Computed values

formula  symmetry  case  functional  remark  result  experiment
orthorhombic In₃PAsSb  Imm2, no. 44  -  SevenNet-0 (machine-learned potential)  -  formation energy -0.2 eV atom⁻¹  -
GeBiSbTe₄  -  isolated sheet, +2% in-plane biaxial strain  PBE0@PBE  -  computed minimum direct energy gap 1.468 eV  -
rhombohedral LuAu₃Al₇  R-3c, no. 167  -  DFT-r2SCAN  -  average volume per atom 18 Å³ per atom  volume = 17.52 Å³/atom (diffraction)
ZrTi3O8  Cm  at 10 GPa  DFT-PBEsol  doubtful  directionally averaged hole effective mass (harmonic mean) 3.323 m_e  -